Formula, Symmetry, System, Theory, Calculated widest gap near the Fermi level [eV], Calculated gap between filled and empty levels [eV], measured
TaNbP₂O₁₀, P4mm, "Ta_{P}×, 28-atom supercell", HSE06@PBE, 5.208, 5.208, -
Sb₂SeTe₂, P1, "V_{Sb}× (site 6 of 6), 30-atom supercell", r²SCAN+rVV10, 0.239, 0.000, "undoped Sb2SeTe2 (R-3m): band gap 0.34 eV (296 K, optical transmission)"